GGA-PBEsol gives CSi5N8 in #82 (uniaxially strained by -0.5% along [001]) a volume of 9 Å³/atom. RPBE gives Cu10ScSr in #191 a volume of 16 Å³/atom. GGA-PBE predicts that MgZnSe2 in P-4m2 (+1% biaxial strain in the (100) plane) has a volume of 26 Å³/atom. MACE-MPA-0 (machine-learned potential) predicts that NiSi2 in P-3m1 has a volume of 13 Å³/atom. Experimentally, NiSi2 (Fm-3m) has a volume of 13.17 Å³/atom (diffraction).